How well do first-principles methods describe ReO2 (P42/mnm)?

Lattice constant a: expt.: 4.798 Å (X-ray and neutron powder diffraction) | calculated: PBEsol 4.906 Å
Lattice constant c: expt.: 2.808 Å (X-ray and neutron powder diffraction) | calculated: PBEsol 2.68 Å